Simulation summary

When cubic ordered Na0.25Li0.75H [Pm-3m] is calculated with PBEsol+D3(BJ), the bulk modulus is 36 GPa. We ran GGA-PBE on monoclinic YScAl4N6 [Cm] and found that its bulk modulus is 168 GPa. We ran SevenNet-0 (machine-learned potential) on zinc-blende CdS [F-43m] and found that its bulk modulus is 51 GPa. As measured, CdS (hexagonal, P63mc) has a bulk modulus of 59 GPa (293 K, polycrystal average from single-crystal data). We ran PET-OMAD-S (machine-learned potential) on tetragonal ordered Si0.5Sn0.25Ge0.25 [P4/mmm] and found that its bulk modulus is 79 GPa. When monoclinic Cd5HgS3TeSe2 [Pm] is calculated with Stillinger-Weber (force field), the bulk modulus is 56 GPa. When monoclinic HfCl4 [P2/c] is calculated with PET-OMat-S+D3(BJ) (machine-learned potential), the bulk modulus is 11 GPa. When Mo2WAl [Imm2] is calculated with EAM (force field), the bulk modulus is 200 GPa. When trigonal ordered Ge0.5SiSn0.5C [P3m1] is calculated with GGA-PBEsol, the bulk modulus is 118 GPa. We ran GGA-PBEsol on monoclinic YGaAlN3 [P2_1] and found that its bulk modulus is 166 GPa. We ran MACE-MPA-0 (machine-learned potential) on rhombohedral ScZnAlO4 [R3m] and found that its bulk modulus is 171 GPa. When monoclinic Hf2ZrTi3N6 [P2/m] is calculated with MACE-MPA-0 (machine-learned potential), the bulk modulus is 262 GPa. We ran LDA on B4P3N [Cm] and found that its bulk modulus is 199 GPa. We ran PET-OMat-S (machine-learned potential) on monoclinic Ga3Al3AsSb5 [Cm] and found that its bulk modulus is 48 GPa. When rhombohedral ordered In0.6Ga0.4P0.4As0.6 [R3m] is calculated with GGA-PBEsol, the bulk modulus is 62 GPa. We ran LDA on SnGeO4 [Cmmm] and found that its bulk modulus is 230 GPa. When SrCaTi2O6 [Fm-3m] is calculated with optB88-vdW, the bulk modulus is 182 GPa. We ran GGA-PBE on orthorhombic ordered Ta0.5Nb0.5P [Imm2] and found that its bulk modulus is 198 GPa. We ran MACE-MPA-0 (machine-learned potential) on tetragonal La2NiS4 [I4/mmm] and found that its bulk modulus is 77 GPa. When zinc-blende AlAs [F-43m] is calculated with PET-OMAD-S (machine-learned potential), the bulk modulus is 68 GPa. Measurements on it find a bulk modulus of 75.3 GPa. We ran PBE+D3 on cubic ordered Mg0.75Zn0.25S [Pm-3m] and found that its bulk modulus is 80 GPa. When trigonal NbWSe3Te [P3m1] is calculated with rVV10, the bulk modulus is 45 GPa. We ran EAM (force field) on orthorhombic CoPtNi [Imm2] and found that its bulk modulus is 205 GPa. We ran PET-OMat-S+D3(BJ) (machine-learned potential) on monoclinic Al2Ga4Se3S3 [Cm] and found that its bulk modulus is 32 GPa. We ran SevenNet-l3i5 (machine-learned potential) on orthorhombic CoPtSi2 [Pmc2_1] and found that its bulk modulus is 168 GPa. When Li18Si5Ge3 [P3m1] is calculated with PET-OMat-S (machine-learned potential), the bulk modulus is 37 GPa. When cubic Mg2Si [Fm-3m] is calculated with PET-OMat-S (machine-learned potential), the bulk modulus is 61 GPa. In experiments on it, the bulk modulus is 55 GPa. When galena (PbS) is calculated with GGA-PBE, the bulk modulus is 52 GPa. Measurements on it find a bulk modulus of 58.6 GPa (galena, 298 K, adiabatic, from single-crystal constants). When orthorhombic ordered Hf0.5Ti0.5Si2 [Amm2] is calculated with PET-MAD-S 1.6 (machine-learned potential), the bulk modulus is 130 GPa. When Ta3CP2 [R32] is calculated with GGA-PBE, the bulk modulus is 221 GPa. When tetragonal MoSiC2 [P-4m2] is calculated with PET-OMAD-S (machine-learned potential), the bulk modulus is 215 GPa. We ran PET-OMat-S (machine-learned potential) on tetragonal Ni3Cu2Al5 [P4/mmm] and found that its bulk modulus is 141 GPa. When monoclinic TaWGe2Si2 [C2/m] is calculated with PET-OMAD-S (machine-learned potential), the bulk modulus is 181 GPa.